compound; symmetry; case; functional; remark; phonon-limited resistivity at 300 K [μΩ cm]; experimental value
gamma-MoC; P-6m2; at 10 GPa; DFT-PBEsol; -; 6.8; MoC (phase not stated) at ambient pressure: resistivity 49 μΩ cm (293 K)
Mo; Im-3m; -0.8% biaxial strain in the (001) plane; DFT-PBEsol; -; 5.1; unstrained Mo (bcc, Im-3m): resistivity 5.2 μΩ cm (273 K)
alpha-Pt₂Si; -; at 4 GPa; DFT-PBEsol; -; 4.0; Pt2Si (I4/mmm): resistivity 35.2 μΩ cm (film, 295 K, four-point probe)
body-centered cubic V; -; -0.5% (001) biaxial strain; DFT-r2SCAN; doubtful; 29.4; unstrained V (bcc, Im-3m): resistivity 20 μΩ cm (300 K)